r2SCAN gives La2Zn2O2Te2Se (I-4m2) a computed direct band gap of 2.15 eV.
r2SCAN gives GdNiO3 (Pnma) a computed direct band gap of 0.41 eV.
HSE06 gives Tl2SrS2 (R-3m) a computed direct band gap of 2.13 eV and a computed band gap including spin-orbit coupling of 1.96 eV.
r2SCAN+rVV10 gives Cs4ZnSe3 (Pnma) a computed direct band gap of 2.30 eV.
r2SCAN+rVV10 gives RbPa3O8 (R-3m) a computed direct band gap of 2.83 eV.
HSE06 predicts that GeSi6N4 (P2_1) has a computed direct band gap of 2.87 eV and a computed band gap including spin-orbit coupling of 2.06 eV.
HSE06 gives Mg3(BO3)2 (Pnnm) a computed direct band gap of 7.75 eV.
HSE06 gives GeTe3O8 (Ia-3) a computed direct band gap of 4.75 eV, a ρ of 5.87 g/cm3 and a decomposition energy ΔE_d (compound minus competing phases) of 44 meV atom⁻¹.
HSE06 gives CsCuHfSe3 (Pnma) a computed direct band gap of 1.15 eV and a computed band gap including spin-orbit coupling of 1.13 eV. Experiment gives CsCuHfSe3 (Cmcm) a band gap of 1.2 eV (powder, diffuse reflectance).
HSE06 predicts that Ra2PO2N2H (P2_12_12_1) has a computed direct band gap of 4.12 eV.
HSE06 predicts that CsPaSb2 (P-3m1) has a computed direct band gap of 1.61 eV and a computed band gap including spin-orbit coupling of 1.12 eV.
HSE06 predicts that orthorhombic perovskite YScO3 has a computed direct band gap of 6.33 eV and a computed band gap including spin-orbit coupling of 6.33 eV. In the lab, YScO3 (phase not stated) shows a band gap of 5.8 eV (film, co-sputtered on Ge).
HSE06 gives Sr2Ca3SF8 (P-3m1) a computed direct band gap of 4.81 eV.
HSE06 predicts that hawleyite (CdS) has a computed direct band gap of 2.10 eV, a computed band gap including spin-orbit coupling of 2.07 eV, a ρ of 4.70 g/cm3 and a decomposition energy ΔE_d (compound minus competing phases) of -429 meV atom⁻¹. When it is measured, the band gap is 2.4 eV (sphalerite), the band gap is 2.42 eV (sphalerite, 298 K) and the density is 4.82 g/cm³ (cubic).
r2SCAN+rVV10 predicts that CdBeSe2 (I-42d) has a computed direct band gap of 2.32 eV.
r2SCAN predicts that La2NpO6 (Fddd) (non-spin-polarized) has a computed direct band gap of 0.31 eV.
HSE06 gives Si3N4 (C2/m) a computed direct band gap of 4.73 eV. When Si3N4 (γ, spinel, Fd-3m) is measured, the band gap is 5.05 eV.
HSE06 predicts that SiS2 (Ibam) has a computed direct band gap of 4.66 eV, a ρ of 1.60 g/cm3 and a decomposition energy ΔE_d (compound minus competing phases) of -443 meV atom⁻¹. Experiment gives SiS2 (orthorhombic, Ibam) a density of 2.02 g/cm³.
HSEsol gives Ag8In8SbTe7S7I (P1) a computed direct band gap of 0.69 eV, a ρ of 5.69 g/cm3 and a decomposition energy ΔE_d (compound minus competing phases) of 60 meV atom⁻¹.
HSE06 predicts that CdAl2F8 (P42/n) has a computed direct band gap of 7.56 eV.
r2SCAN+U predicts that Cu3Cr2IrO6 (C2/m) has a computed direct band gap of 1.70 eV.
HSE06 predicts that Cs6Li5AlAs2Te2Se2 (Pccm) has a computed direct band gap of 2.46 eV and a computed band gap including spin-orbit coupling of 2.34 eV.
HSE06 gives Rb2ZnO2 (Ibam) a computed direct band gap of 3.72 eV.
HSE06 gives LuIn3O6 (Ia-3) a computed direct band gap of 3.23 eV and a computed band gap including spin-orbit coupling of 3.17 eV.